Simulation summary

When LiFePO4 (triphylite, Pnma) is measured, the formation enthalpy is -1616 kJ/mol, or -2.393 eV/atom (298 K).
Q: What does DFT (PBE) give for LiFePO4 (Fdd2, no. 43)?
A: The formation energy from the elements is -1.91 eV atom⁻¹.

Task: estimate the WC result for Ni5Zn2Al3 (P4/mmm) (+2% biaxial strain in the (100) plane, other dimensions held).
Answer: N(E) within ~0.2 eV of EF 0.519 states/eV per atom

Experimentally, unstrained NiTe2 (P-3m1) has a volume of 22.94 Å³/atom (diffraction).
Task: estimate the PBE+D3(BJ) result for 1T-NiTe2 (P-3m1, no. 164) (-0.75% biaxial strain in the (10-10) plane).
Answer: mean atomic volume 21.6 Å^3/atom

Task: estimate the DFT (PBE) result for SrCo9Sn2 intermetallic (P4/mbm, no. 127).
Answer: mean atomic volume 14.2 Å^3/atom